DFT results

Within r2SCAN, substitutional Mn on the Ag site in Ag3NO3Se (#161) (1/12 substitution) is found to have a lattice parameter a of 8.529 angstrom, a unit-cell parameter c of 11.33 angstrom, a mean dopant-site bond length (CN = 2) of 2.051 angstrom and an atomic volume change ΔΩ/Ω_0 of -1.280 %. Within r2SCAN, substitutional Sn on the Si site (site 3 of 6) in ordered Ge0.25Si0.75 (#156) (1/24 substitution) is found to have a lattice parameter a of 3.892 angstrom, a unit-cell parameter c of 12.86 angstrom, a mean dopant-site bond length (CN = 4) of 2.525 angstrom and an atomic volume change ΔΩ/Ω_0 of 1.910 %. CsCrVCl6(11-20) (#149) (film 12.4 angstroms in thickness) was studied in r2SCAN, where its net magnetic moment μ equals 0.67 μ_B/atom. Within r²SCAN+rVV10, NaBaSr3Ta3O12 (#166) is found to have an electron band mass of 0.78 m_0. IrGe(110) (#62) (film 4.5 angstroms in thickness) was studied in HSE03 (remark: doubtful: it includes the strain energy of another functional's geometry), where its γ_surf equals 1.90 J m⁻². ordered Si0.5Ge0.5S2 (#4) was studied in HSEsol, where its hole eff. mass (directional harmonic avg.) equals 1.460 m_0. Within HSE06+SOC, neutral Cl on the Co site in a sheet of CoCl3 (32-atom supercell) is found to have an IP of 7.93 eV. Within PBEsol, La5Ir2Zn5 (#12) is found to have a softest optical mode frequency at q = 0 (negative if unstable) of 44.07 cm⁻¹. Substitutional Ru on the vanadium site in C15 Laves phase TaV2 (1/16 substitution) was studied in vdW-DF3-opt1, where its density of electronic states g(E) within roughly 0.4 eV on either side of the Fermi level equals 1.095 states/eV per atom. Within r2SCAN, CaPd4Ga6 (#187) is found to have a density of electronic states g(E) within roughly 0.4 eV on either side of the Fermi level of 0.340 states/eV per atom. Within LDA, Sn substituting for Si (site 2 of 2) in alpha-Si3N4 (P31c) (1 in 12) is found to have a calculated largest energy gap near the Fermi level of 3.923 eV and a calculated electronic gap between occupied and empty levels of 3.923 eV. Experimentally, undoped Si3N4 (P31c) has an optical gap of 5.6 eV (powder, diffuse reflectance edge). Within vdW-DF, Ca2MgPAs (#36) is found to have a hole eff. mass (directional harmonic avg.) of 0.709 m_0.